Computed values

cubic SrF2 in Fm-3m, at 6 GPa | GGA-PBEsol | volume: 14.8 Å³ per atom [experimental value: SrF2 (Fm-3m) at ambient pressure: volume 15.54 Å³/atom (diffraction)]
BeZnSe2 in R3m, +0.5% biaxial strain in the (0001) plane | GGA-PBEsol | volume: 19.7 Å³ per atom